Calculated properties

Task: estimate the PET-OMAD-S (machine-learned potential) result for cubic potassium zinc fluoride.
Answer: polycrystalline longitudinal elastic wave velocity v<sub>l</sub> 5.577 km s⁻¹, shear sound speed (polycrystalline) 3.002 km s⁻¹ and Debye temperature (elastic) 420.9 K
Measurements on it find a longitudinal speed of sound of 5.733 km/s (cubic perovskite, 295 K, isotropic Hill average of measured single-crystal elastic constants, ultrasonic pulse), a transverse speed of sound of 3.121 km/s (cubic perovskite, 295 K, isotropic Hill average of measured single-crystal elastic constants, ultrasonic pulse) and a Debye temperature of 437 K (from elastic constants, quoted as experimental).

Task: estimate the PET-OMAD-S (machine-learned potential) result for BeTe (F-43m).
Answer: polycrystalline longitudinal elastic wave velocity v<sub>l</sub> 4.625 km s⁻¹, shear sound speed (polycrystalline) 2.741 km s⁻¹ and Debye temperature (elastic) 322.0 K